Computed values

CoCuAl2 [Cmme], -1.5% biaxial strain in the (001) plane by GGA-PBEsol => calculated energy band gap 0.00 eV
In2AgLiTe4 [#82] by HSE06@PBE => calculated energy band gap 1.59 eV
Cr2Te3 [#163] by HSEsol => calculated energy band gap 0.00 eV
Sr2NiMoO6 [Fm-3m], +2% biaxial strain in the (001) plane, other dimensions held by GGA-PBEsol => calculated energy band gap 0.52 eV [measured: Sr2NiMoO6 (I4/m): band gap = 2.1 eV (nanostructure, optical absorption)]
cubic SrTiO3 [Pm-3m], +0.75% shear strain between [110] and [001] by LDA (VWN) => calculated energy band gap 1.77 eV [measured: unstrained SrTiO3 (Pm-3m): band gap = 3.2 eV (powder, photoelectrochemical photocurrent spectrum)]
ZrCdO2Br2 [#99], P = 2 GPa by PBE+D3(BJ) => calculated energy band gap 1.26 eV
ordered In0.5Ga0.5S [#187], [1-100] axis strained uniaxially by -1.5% by HSE06@PBE => calculated energy band gap 1.92 eV
ordered Sc0.5Al0.5N [#166] by GGA-PBE => calculated energy band gap 0.78 eV
CoF [Fm-3m], at 10 GPa by vdW-DF-cx => calculated energy band gap 0.00 eV
Al3P2As [#21], +0.8% (001) biaxial strain by HSE06@PBE => calculated energy band gap 2.04 eV
Y2GeSiO7 [#8], +1.5% (010) biaxial strain by GW (G0W0 from PBE) => calculated energy band gap 6.42 eV
ordered AlP0.5As0.5 [#115] by DFT-LDA => calculated energy band gap 1.24 eV
GdB12 [#225], +2% [110] uniaxial strain, lateral dimensions fixed by GGA-PBEsol => calculated energy band gap 0.00 eV
VTi2Zr2N5 [#166], +1.6% biaxial strain in (0001), no Poisson relaxation by GGA-PBEsol => calculated energy band gap 0.00 eV
PtHfSe4 [#11] by HSE => calculated energy band gap 1.14 eV
Hf3PbSr2O9 [#123], P = 4 GPa by LAK => calculated energy band gap 3.73 eV
SrIBr [P4/nmm] by GW (G0W0 from PBE) => calculated energy band gap 4.80 eV [measured: SrIBr (Pnma): optical gap = 5.7 eV (78 K)]
CaLiN [#62], -2% (001) biaxial strain by r²SCAN => calculated energy band gap 1.96 eV
GaAlN2 [P3m1], +2% uniaxial strain along [11-20] by HSE => calculated energy band gap 4.09 eV
HfN [F-43m], at 5 GPa by GGA-PBE => calculated energy band gap 0.00 eV [measured: HfN (Fm-3m) at ambient pressure: band gap = 0 eV (a metal, no gap)]
Pt2MoNb [#6], -1% (001) biaxial strain by GGA-PBEsol => calculated energy band gap 0.00 eV
In6AlAs4Sb3 [Imm2] by DFT-LDA => calculated energy band gap 0.00 eV
GeSi2C3 [#186], -2.4% (11-20) biaxial strain by HSEsol => calculated energy band gap 2.42 eV
Sb3B4N7 [#8], P = 2 GPa by rVV10 => calculated energy band gap 0.00 eV
GeSe, two-dimensional crystal, uniaxial strain of +1.5% parallel to the shortest primitive vector by GGA-PBEsol => calculated energy band gap 0.86 eV
Ge5Si [#44], -0.75% (001) biaxial strain by mBJ => calculated energy band gap 1.02 eV
Ge5Si3 [P3m1], at 2 GPa by HSE => calculated energy band gap 0.83 eV
ordered ReS0.5Se1.5 [#187] by GGA-PBE => calculated energy band gap 0.00 eV
Zn4Mg3O7 [#8], ordered Cm structure with 48% unlike-atom pairs by GGA-PBEsol => calculated energy band gap 1.53 eV
Al3Zr4 [#191], +2.4% biaxial strain in (0001), no Poisson relaxation by r²SCAN => calculated energy band gap 0.00 eV [measured: unstrained Al3Zr4 (P6/mmm): band gap = 0 eV (metallic, no gap)]
Li5PS4Cl2 [#38], +1% (001) biaxial strain by HSE06@PBE => calculated energy band gap 3.94 eV
Ta2O5 [#25], -1% (001) biaxial strain by GGA-PBE => calculated energy band gap 2.05 eV [measured: unstrained Ta2O5 (phase not stated): band gap = 3.9 eV]